Computed values

Task: estimate the HSE06 hybrid DFT result for a sheet of GeSc2Se4 (remark: doubtful).
Answer: electron affinity 4.68 eV

Task: estimate the DFT (PBE) result for hexagonal Hf5Sc [P-62m, hexagonal] (pressurized to 2 GPa).
Answer: atomic volume 22.1 Å³ per atom

Q: What does DFT-LDA give for monoclinic LaAsTe3 [P21/m, monoclinic]?
A: The atomic volume is 29.3 Å³ per atom.

Task: estimate the r2SCAN meta-GGA result for cubic perovskite rubidium germanium iodide.
Answer: ΔH_f -0.98 eV atom⁻¹

Task: estimate the GW (G0W0 from LDA) result for cubic SrTiO3 [Pm-3m].
Answer: computed bandgap energy 3.38 eV
Experimentally, it has a band gap of 3.2 eV (bulk).

Task: estimate the DFT (PBEsol) result for cesium silver bismuth bromide double perovskite.
Answer: compression modulus 27 GPa
As measured, it has a bulk modulus of 27.3 GPa.

Q: What does r2SCAN meta-GGA give for La8CoNi3O17 [C2]?
A: The magnetization M is 0.17 μB per atom.

Q: What does DFT (PBEsol) give for a sheet of TaAsCl (+3.2% uniaxial strain along a shortest lattice vector) (remark: doubtful: the cells may differ in a second way, such as a distortion that only some of them made, so their differences needn't come from the stated change; without LO-TO splitting)?
A: The highest phonon wavenumber at q = 0 (without LO–TO splitting) is 312 1/cm.

Task: estimate the PET-OMat-S (machine-learned potential) result for trigonal Au2Ge2S5 [P-3m1, trigonal].
Answer: softest optical mode frequency at q = 0 (negative if unstable) -113.7 1/cm

Task: estimate the CHGNet 0.3.0 (machine-learned potential) result for monoclinic ordered Hf0.5Ti0.5Si [P21/m, monoclinic] (+1.12% shear deformation between [010] and [100]).
Answer: strain energy E_s 0.258 meV/atom and τ_shear 0.452 GPa

Task: estimate the r2SCAN meta-GGA result for Ge3SnSe2Te2 [Pmmm].
Answer: atomic volume 25.8 Å³ per atom

Q: What does DFT (PBE) give for tetragonal Ni4Y3LaSi4 [P4mm, tetragonal]?
A: The largest on-site spin moment is 0.020 μ_B.

Task: estimate the vdW-DF-cx result for tetragonal NaK2Cl3 [I4/mmm, tetragonal] (-1% isotropic strain within the (001) plane).
Answer: computed bandgap energy 5.19 eV

Q: What does rigid-ion Morse (force field) give for rhombohedral ZnSnO3 (zinc metastannate) [R32, rhombohedral] (remark: without LO-TO splitting)?
A: The highest phonon wavenumber at q = 0 (without LO–TO splitting) is 771 1/cm.

Task: estimate the LAK result for orthorhombic Ti2ScKO6 [Pmm2, orthorhombic].
Answer: hole effective mass (harmonic mean over directions) 2.212 m₀

Task: estimate the AM05 result for rock salt lanthanum phosphide.
Answer: shear modulus (VRH average) 45.99 GPa, Hill Young's modulus E_H 114.8 GPa, elastic stiffness c11 176.2 GPa, elastic stiffness c12 25.95 GPa, elastic stiffness c44 32.74 GPa and polycrystalline Poisson's ratio ν (Hill average) 0.248

Q: What does PBE+D3 give for tetragonal tin monoxide (+2.4% isotropic strain within the (001) plane)?
A: The softest optical mode frequency at q = 0 (negative if unstable) is 101.0 1/cm.

Task: estimate the GFN1-xTB (tight binding) result for tetragonal ordered Sn0.0625Ge0.0625Si0.875 [P-4m2, tetragonal] (remark: doubtful: the gap is so narrow that the bands may be crossed or inverted).
Answer: computed bandgap energy 0.06 eV

Task: estimate the DFT (PBE) result for spinel copper thiochromite (pressurized to 5 GPa).
Answer: atomic volume 16.2 Å³ per atom
Experimentally, CuCr2S4 (Fd-3m) at ambient pressure has a volume of 16.91 Å³/atom (diffraction).

Q: What does GFN1-xTB (tight binding) give for a sheet of Pt2TiS2Se4 (uniaxial strain ε_xx = -2%, x ∥ shortest lattice vector)?
A: The hole effective mass (harmonic mean over directions) is 0.652 m₀, the strain energy E_s is 1.928 meV/atom and the uniaxial stress (tension positive) is -0.831 N/m.

Q: What does DFT (PBEsol) give for tetragonal Al2Ni3Mn [P4/mmm, tetragonal] (under uniaxial strain of -1.5% in the [100] direction)?
A: The magnetization M is 0.70 μB per atom.

Q: What does DFT (PBE) give for orthorhombic AlPtCo2 [Pmmm, orthorhombic] (+1.6% (100) biaxial strain, out-of-plane dimension fixed)?
A: The magnetization M is 0.67 μB per atom.

Q: What does PET-OMAD-S (machine-learned potential) give for K2NiF4-type strontium orthostannate [I4/mmm, tetragonal] (+1.6% isotropic strain within the (110) plane)?
A: The atomic volume is 15.0 Å³ per atom.

Task: estimate the PBEsol+D3(BJ) result for chalcopyrite copper gallium diselenide (under uniaxial strain of -0.5% in the [001] direction).
Answer: strain energy E_s 0.084 meV/atom and uniaxial stress σ (positive in tension) -0.250 GPa

Q: What does r2SCAN meta-GGA give for Cs2Zn3ZrF12 [R-3m] (+1.2% biaxial strain in the (0001) plane)?
A: The lattice parameter along the a axis is 7.486 angstrom, the volumetric mass density is 4.187 g/cm3, the mean distance to the closest neighbouring atom is 2.125 angstrom, the smallest first-neighbour distance of zinc is 1.990 angstrom and the out-of-plane strain ε_⊥ for the (0001) orientation is -0.972 %.

Q: What does DFT (PBEsol) give for hexagonal ordered Ru2Ge0.5Si0.5 [P-6m2, hexagonal]?
A: The magnetization M is 0.17 μB per atom.

Task: estimate the PBE+D3(BJ) result for ZnSiN2 [P-6m2].
Answer: atomic volume 11.5 Å³ per atom

Q: What does EAM (force field) give for trigonal Pd2Co5Ni [P3m1, trigonal] (+1.5% isotropic strain within the (0001) plane)?
A: The strain energy E_s is 4.975 meV/atom and the average of the two in-plane principal stresses (tension taken as positive) is 4.212 GPa.

Task: estimate the r2SCAN meta-GGA result for rhombohedral ordered Zr0.5Ti0.5C [R-3m, rhombohedral].
Answer: density of states within about 0.2 eV of the Fermi energy 0.135 states/eV per atom

Task: estimate the PET-MAD-S 1.6 (machine-learned potential) result for BaSrZr2O6 [P4/mmm].
Answer: softest optical mode frequency at q = 0 (negative if unstable) -30.81 1/cm

Q: What does DFT (PBEsol) give for zinc-blende InAs [F-43m] (-1.2% biaxial strain in the (111) plane)?
A: The lattice parameter along the a axis is 6.059 angstrom, the volumetric mass density is 5.668 g/cm3, the mean distance to the closest neighbouring atom is 2.620 angstrom, the smallest first-neighbour distance of indium is 2.620 angstrom, the distance from indium to the furthest atom in its first coordination sphere is 2.634 angstrom and the out-of-plane strain ε_⊥ for the (111) orientation is 0.780 %.
Experiment gives unstrained InAs (cubic, F-43m) a = 6.06 Å. Experiment gives unstrained InAs (sphalerite, F-43m) a density of 5.66 g/cm³.

Task: estimate the DFT (PBE) result for orthorhombic ZnMn2O4 (zinc manganite) [Imma, orthorhombic] (-0.5% isotropic strain within the (001) plane).
Answer: magnetization M 0.29 μB per atom